Calculated properties

With r2SCAN+rVV10, we obtain for Ta2NiSe6 (C2/m) a calculated E_g^SOC of 0.00 eV.

Calculations on In₂Sn₂S₅ (No. 12) with r2SCAN+rVV10 yield a formation energy of -0.51 eV atom⁻¹.

Calculations on elpasolite Cs₂KLuF₆ with r2SCAN yield a number of electrons in occupied 4f states per Lu atom of 14, a normalized first moment of the occupied Lu 4f projected density of states about the VBM of -0.27 eV, a number of electrons in occupied 2p states per F atom of 5.7 and a normalized first moment of the occupied F 2p projected density of states about the VBM of -1.90 eV.

With r2SCAN+rVV10, we obtain for K₆H₄S (No. 63) a shortest K–H bond length of 2.68 Å and a shortest K–S bond length of 3.02 Å.

Calculations on Fr₂RbAsF₆ (No. 225) with r2SCAN yield an energy separation ΔE to the next valence band of 2.77 eV.

Calculations on NaCmNb₄O₁₂ (No. 139) with r2SCAN yield an occupation number n_6d per Cm atom of 1.0, a center of gravity of occupied Cm 6d states relative to the valence band edge E_v of -3.23 eV, an occupation number n_5f per Cm atom of 7.1, a center of gravity of occupied Cm 5f states relative to the valence band edge E_v of -1.42 eV, a number of electrons in occupied 4d states per Nb atom of 2.4 and a normalized first moment of the occupied Nb 4d projected density of states about the VBM of -4.19 eV.

With r2SCAN, we obtain for Sr₃RhAmO₆ (No. 167) a formation energy of -2.64 eV atom⁻¹.

With r2SCAN, we obtain for La2Mg4RuIr (Amm2) a L* of 77, an a* value of 2, a b* value of -1 and a CIELAB chroma of 2.

With r2SCAN, we obtain for Co₃Pt (No. 139) a stiffness matrix element C11 of 255 GPa, a stiffness matrix element C12 of 191 GPa, a stiffness matrix element C13 of 173 GPa, a stiffness matrix element C33 of 296 GPa, a stiffness matrix element C44 of 123 GPa and a stiffness matrix element C66 of 160 GPa.

Calculations on the 193Ir Mössbauer spectrum of Ir₂Ga (No. 10) with r2SCAN yield a mean IS (vs. metallic Ir) of -0.57 mm/s.

Calculations on Cs₂CdCr₄O₁₄·2H₂O (No. 2) with r2SCAN yield an electron effective mass along an axis tilted 7 degrees from [101] of 21 m_0, an electron effective mass along an axis tilted 3 degrees from [101̄] of 32 m_0 and an electron effective mass m* along a direction tilted 2° from the reciprocal axis b* of 40 m_0.

Calculations on Sc₂Hf₂Sn₂N (No. 139) with r2SCAN yield an absolute value of the nuclear quadrupole coupling constant of nitrogen of 1.39 MHz and a highest NQR transition frequency for N of 1.05 MHz.

With r2SCAN+rVV10, we obtain for CsThS₂F (No. 11) a mean atomic volume of 30.9 Å^3/atom.

Calculations on Mn₁₅CrO₃₂ (No. 12) with r2SCAN+U yield a valence-band effective DOS at room temperature of 7.9e+20 cm^-3, an energy offset ΔE to the next same-spin valence band of 0.00 eV and a magnitude of the VBM offset between spin channels of 0.57 eV.

Calculations on BaZr(BO₃)₂ (No. 148) with r2SCAN shifted to the HSE06 gap yield a n(0) of 1.77, an ε_inf of 3.13, an index of refraction at 589 nm of 1.79, a long-wavelength refractive-index anisotropy of 0.081, a birefringence at 589 nm of 0.086 and a reciprocal dispersive power of 50.

Calculations on Ir₂Zn₂B (No. 127) with r2SCAN yield a Fermi-level DOS including spin-orbit effects of 0.38 per eV per atom and a SOC-corrected cohesive energy of 4.68 eV atom⁻¹.

Calculations on RbNaPoCl6 (P312) with r2SCAN+rVV10 yield a Bader volume averaged over Rb sites of 29.1 Å^3, a Bader volume averaged over Na sites of 9.0 Å^3, a Bader volume averaged over Po sites of 18.6 Å^3 and a Bader volume averaged over Cl sites of 36.5 Å^3.

With r2SCAN, we obtain for Y₆CuAg₅ (No. 71) (remark: metallic, and in good metals electrons carry most of the heat) a bulk modulus divided by modulus of rigidity of 2.40, a longitudinal elastic wave velocity (v_l) of 4.09 km s⁻¹, a shear-wave speed c_s of 2.12 km s⁻¹, an average elastic wave velocity v_m of 2.37 km s⁻¹, a T_Debye of 247 K and a κ_min of 0.57 W/mK.

With r2SCAN, we obtain for Ca2YGa6 (P6/mmm) a Bader volume averaged over Ca sites of 14.7 Å^3, a Bader volume averaged over Y sites of 17.8 Å^3 and a Bader volume averaged over Ga sites of 25.3 Å^3.

With r2SCAN+rVV10, we obtain for C₂₀H₁₃N₃S (No. 2) an energy separation ΔE to the next valence band of 0.01 eV.

With r2SCAN+rVV10, we obtain for Rb₂BeBr₄ (No. 11) an electron density-of-states effective mass of 0.36 m_0, an effective density of states in the conduction band at room temperature of 5.4e+18 cm^-3, a CB1–CB2 separation of 1.31 eV, a m_h* of 1.4 m_0, a DOS effective mass m*_DOS (holes) of 6.9 m_0 and a valence-band effective DOS at room temperature of 4.6e+20 cm^-3.

Calculations on KNaNp₂Br₈ (No. 2) with r2SCAN+rVV10 yield an electron density-of-states effective mass of 11 m_0, an effective density of states in the conduction band at room temperature of 9.2e+20 cm^-3, an energy offset of the next same-spin conduction band of 0.00 eV, a separation between E_c↑ and E_c↓ of 0.83 eV, a m_h* of 5.1 m_0 and a DOS effective mass m*_DOS (holes) of 3.7 m_0.

With r2SCAN+rVV10, we obtain for PdC10N2H10Cl6 (P-1) a mean atomic volume of 13.4 Å^3/atom. When PdC10N2H10Cl6 (P-1) is measured, the volume is 13.83 Å³/atom (150 K, diffraction).

Calculations on MgCu₄As₂ (No. 136) with r2SCAN yield a density of electronic states at ε_F of 0.16 per eV per atom.